Computed values

Task: estimate the SevenNet-l3i5 (machine-learned potential) result for wurtzite CdSe in P6<sub>3</sub>mc, no. 186.
Answer: formation energy per atom -0.6 eV/atom
Measurements on it find a formation enthalpy of -32.6 kcal/mol (300 K).

Q: What does PBE+D3(BJ) give for Bi4Sb4S6Te3Se3 in Pm?
A: The formation energy per atom is -0.3 eV/atom.

Q: What does r2SCAN give for a sheet of TiSnSe4 in Pmn21 (1 layer) (remark: doubtful: it includes the strain energy of another functional's geometry)?
A: The formation energy per atom is -0.8 eV/atom.

Task: estimate the SevenNet-0 (machine-learned potential) result for K2ReI4Cl2 in I4/mmm.
Answer: formation energy per atom -1.0 eV/atom

Q: What does PET-OMAD-S (machine-learned potential) give for an atomically thin sheet of NbMoS<sub>4</sub> in Cm, no. 8 (1 layer) (remark: doubtful: it includes the strain energy of another functional's geometry)?
A: The formation energy per atom is -1.0 eV/atom.

Q: What does PBEsol give for InAlO<sub>3</sub> in R32, no. 155 (remark: doubtful: it includes the strain energy of another functional's geometry)?
A: The formation energy per atom is -2.3 eV/atom.

Task: estimate the r2SCAN result for luzonite-type AlGa<sub>3</sub>As<sub>4</sub>.
Answer: formation energy per atom -0.5 eV/atom

Task: estimate the PET-OMAD-S (machine-learned potential) result for In<sub>3</sub>N<sub>2</sub>As in Imm2, no. 44.
Answer: formation energy per atom 0.0 eV/atom

Q: What does PBEsol give for WC-type TaC?
A: The formation energy per atom is -0.3 eV/atom.
In the lab, TaC (Fm-3m) shows a formation enthalpy of -144.63 kJ/mol (298 K).

Task: estimate the SevenNet-0+D3(BJ) (machine-learned potential) result for InGa<sub>3</sub>Se<sub>3</sub>S in P3m1, no. 156.
Answer: formation energy per atom -0.6 eV/atom

Task: estimate the PBEsol result for CoNiAs2 in Pnnm.
Answer: formation energy per atom -0.2 eV/atom

Task: estimate the r2SCAN result for ilmenite-type MgGeO<sub>3</sub> (remark: doubtful: it includes the strain energy of another functional's geometry).
Answer: formation energy per atom -2.4 eV/atom
Experimentally, MgGeO3 (phase not stated) has a formation enthalpy of -1208.3 kJ/mol (298 K).

Q: What does PET-OMat-S (machine-learned potential) give for Ni<sub>2</sub>GeSi in Pmc2<sub>1</sub>, no. 26?
A: The formation energy per atom is -0.4 eV/atom.

Q: What does PET-OMat-S+D3(BJ) (machine-learned potential) give for an atomically thin sheet of InSbSeTe<sub>2</sub> in R3m, no. 160 (1 layer)?
A: The formation energy per atom is -0.1 eV/atom.

Q: What does PET-MAD-S 1.6 (machine-learned potential) give for NbWSeS<sub>3</sub> in Cm, no. 8 (remark: doubtful: it includes the strain energy of another functional's geometry)?
A: The formation energy per atom is -1.0 eV/atom.

Task: estimate the SevenNet-0 (machine-learned potential) result for Cs<sub>2</sub>GeF<sub>6</sub> in Fm-3m, no. 225.
Answer: formation energy per atom -2.8 eV/atom

Q: What does optB88-vdW give for an atomically thin sheet of WSTe in Pm, no. 6 (1 layer)?
A: The formation energy per atom is -0.3 eV/atom.

Task: estimate the PBE result for CoCu in C2/m, no. 12.
Answer: formation energy per atom 0.2 eV/atom

Q: What does PBEsol give for Y<sub>3</sub>Sc<sub>2</sub>InN<sub>6</sub> in Pmm2, no. 25?
A: The formation energy per atom is -1.6 eV/atom.

Q: What does PBE+D3(BJ) give for a sheet of 1T-TaSe2 in P-3m1 (1 layer)?
A: The formation energy per atom is -0.7 eV/atom.

Q: What does rVV10 give for GeAlAsSe in P4/mmm, no. 123 (remark: doubtful: it includes the strain energy of another functional's geometry)?
A: The formation energy per atom is -0.2 eV/atom.

Task: estimate the PBE result for ZrRuN<sub>2</sub> in R-3m, no. 166.
Answer: formation energy per atom -0.7 eV/atom

Task: estimate the PBEsol result for Tl<sub>3</sub>Al<sub>3</sub>P<sub>3</sub>Sb<sub>2</sub>As in P31m, no. 157.
Answer: formation energy per atom 0.0 eV/atom

Q: What does r2SCAN give for zinc-blende BP in F-43m (remark: doubtful: it includes the strain energy of another functional's geometry)?
A: The formation energy per atom is -0.5 eV/atom.
In the lab, BP (F-43m) shows a formation enthalpy of -115 kJ/mol (give or take 0.024, from β-rhombohedral boron and white phosphorus, at 298 K, by fluorine combustion calorimetry).

Q: What does PBEsol give for FeSb<sub>2</sub> in Pnnm, no. 58?
A: The formation energy per atom is -0.1 eV/atom.
Experimentally, it has a formation enthalpy of -15.1 kJ/mol (298 K).

Q: What does PBE give for Hg<sub>2</sub>P<sub>3</sub>Cl in C2/c, no. 15 (remark: doubtful: it includes the strain energy of another functional's geometry)?
A: The formation energy per atom is -0.2 eV/atom.

Q: What does PBE give for a sheet of FeCl3 (remark: not the ground state)?
A: The formation energy per atom is -0.7 eV/atom.

Task: estimate the PBE+D4 result for In<sub>2</sub>Al<sub>2</sub>Se<sub>3</sub>Te<sub>3</sub> in Pm, no. 6 (remark: doubtful: it includes the strain energy of another functional's geometry).
Answer: formation energy per atom -0.5 eV/atom

Q: What does r2SCAN give for LaThIr<sub>6</sub>B<sub>4</sub> in P6/mmm, no. 191?
A: The formation energy per atom is -0.7 eV/atom.

Task: estimate the PBEsol result for LiCaHSiO<sub>4</sub> in P2<sub>1</sub>, no. 4.
Answer: formation energy per atom -2.6 eV/atom

Task: estimate the PBE result for Al<sub>3</sub>BN<sub>4</sub> in P-43m, no. 215.
Answer: formation energy per atom -1.1 eV/atom

Q: What does PBEsol give for pseudobrookite-type Ti<sub>3</sub>O<sub>5</sub>?
A: The formation energy per atom is -3.0 eV/atom.
Experimentally, Ti3O5 (C2/m) has a formation enthalpy of -2459.4 kJ/mol, or -3.1862 eV/atom (298 K).